With PBEsol, we obtain for substitutional chlorine on the sulfur site (next to 3 Mg and 1 Zn) in hexagonal MgZn2S3 in P63mc, #186 (Cl doping level: 16.7%) (remark: doubtful: the k-mesh, or the interpolation on it, may be too coarse) a total magnetic moment per cell of 0.225 μB and a max. atomic spin moment ms of 0.041 μB.

Calculations on substitutional tin on the tantalum site (next to 5 Pd and 9 Ta) in tetragonal Ta5Pd2 in I4/mmm, #139 (1 in every 25 substituted) with r2SCAN yield an electronic DOS in a window of about ±0.4 eV centered on the Fermi energy of 0.811 states/eV per atom.

With HSE06, we obtain for substitutional phosphorus on the oxygen site (site 3 of 4) in monoclinic Ba2VO4 in P21/c, #14 (1 in every 16 substituted) (remark: doubtful) a calculated widest band gap in the vicinity of the Fermi level of 2.057 eV.

Calculations on substitutional indium on the magnesium site (next to 6 Mg and 8 Y) in tetragonal Mg3Y4Ga in P4/mmm, #123 (1 in every 12 substituted) with SevenNet-l3i5 (machine-learned potential) yield a substitutional energy of -1.1 eV.

With r2SCAN+D3(BJ)-ATM, we obtain for substitutional vanadium on the cadmium site (site 3 of 4) in monoclinic Cd4Hg3Te7 in C2, #5 (1 in every 8 substituted) a calculated HOMO-LUMO gap of 0.000 eV.

With HSE03, we obtain for a neutral calcium antisite on the aluminum site (next to 5 Al, 2 Ca and 5 Ni) in orthorhombic CaNi5Al7 in Imm2, #44 (periodic cell with 26 atoms) an electronic DOS in a window of about ±0.4 eV centered on the Fermi energy of 0.369 states/eV per atom.

Calculations on wolframite-type magnesium molybdate with WC yield a calculated smallest direct gap of 2.651 eV. In the lab, MgMoO4 (C2/m) shows a band gap of 4.97 eV (single crystal, optical absorption edge).

With HSE06, we obtain for the (11-20) face of rhombohedral Na4AgI5 in R-3m, #166 (d_slab = 6.7 Å) an ionization energy of 5.7 eV.

With HISS, we obtain for triclinic Cd4GaP7 in P1, #1 (intermediate pair configuration) (remark: doubtful: it includes the strain energy of another functional's geometry) a defect–defect interaction energy (negative if attractive) of -0.220 eV.

Calculations on the (110) surface of BSi2P in I-42d (5.3 Å film) with PBEsol yield a work function φ of 4.8 eV.

Calculations on a neutral In vacancy (site 3 of 4) in In7NP6 in Imm2 (28-atom cell) with HSE06 (remark: doubtful: the moment doesn't fit the electron count, so bands are partly filled on this k-mesh) yield a calculated HOMO-LUMO gap of 0.000 eV, a total magnetic moment per cell of 2 μB and a max. atomic spin moment ms of 0.841 μB.

Calculations on a neutral palladium antisite on the scandium site (12-fold site) in tetragonal Sc5Pd2Au in I4/mcm, #140 (periodic cell with 32 atoms) with r2SCAN yield an average displacement of first-nearest-neighbor atoms away from the defect site of -0.070 Å and a maximum host-atom displacement of 0.377 Å.

Calculations on the (100) face of tetragonal HfZrAg in P4/nmm, #129 (d_slab = 6.2 Å) with r2SCAN yield a surface formation energy of 1.8 J/m^2.

With r2SCAN, we obtain for substitutional gold on the silicon site (site 2 of 2) in orthorhombic SiO2 (silica) in P212121, #19 (1 in every 16 substituted) a total magnetic moment per cell of 1 μB and a max. atomic spin moment ms of 0.271 μB.

Calculations on hexagonal YNiZn4 in P-6m2, #187 with MACE-MPA-0 (machine-learned potential) yield a ΔHf of -0.4 eV per atom.

With HSE06, we obtain for monoclinic HoH2O2Cl in P21/m, #11 a max. atomic spin moment ms of 3.965 μB.

Calculations on a neutral scandium vacancy (site 2 of 3) in orthorhombic Sc5InN6 in Pmmm, #47 (periodic cell with 48 atoms) with r2SCAN (remark: doubtful: the moment doesn't fit the electron count, so bands are partly filled on this k-mesh) yield a total magnetic moment per cell of 2.342 μB and a max. atomic spin moment ms of 0.291 μB.

Calculations on an isolated sheet of monoclinic WMo2Se6 in Cm, #8 (number of layers: 2) with rev-vdW-DF2 yield a calculated bandgap energy of 1.2 eV.

With BEEF-vdW, we obtain for a neutral magnesium antisite on the gold site (4-fold site) in tetragonal Sr2MgAu3Al4 in P-4m2, #115 (periodic cell with 30 atoms) an electronic DOS in a window of about ±0.4 eV centered on the Fermi energy of 0.490 states/eV per atom.

Calculations on the (010) face of orthorhombic CrMoAs2 in Pmc21, #26 (d_slab = 6.2 Å) with r2SCAN yield an avg. NN distance rNN of 2.420 Å, a film thickness (nucleus to nucleus) of 4.854 Å and a shortest interatomic contact of 2.385 Å.

Calculations on orthorhombic GaAl3N2As2 in Cmm2, #35 with r2SCAN yield a calculated bandgap energy of 0.0 eV.

With r2SCAN+D3(BJ)-ATM, we obtain for the (10-11) face of trigonal CaIr2O6 in P-31m, #162 (d_slab = 13.2 Å) (remark: doubtful) a surface formation energy of 1.0 J/m^2.

Calculations on a neutral selenium vacancy in rhombohedral Sc2BiSe in R3m, #160 (pure-element reservoirs, 28-atom supercell) with vdW-DF2 (remark: doubtful: it includes the strain energy of another functional's geometry) yield a formation energy of 4.2 eV.

Calculations on tetragonal Ti5Fe4Ga in P4/mmm, #123 with SevenNet-0 (machine-learned potential) yield a C44 of 3.29 GPa, a Poisson's ratio (Hill) of 0.453, a speed of sound (longitudinal, polycrystalline) of 4.811 km s⁻¹, an isotropic aggregate VS of 1.405 km s⁻¹ and a Debye temperature ΘD from the average sound velocity of 199.7 K.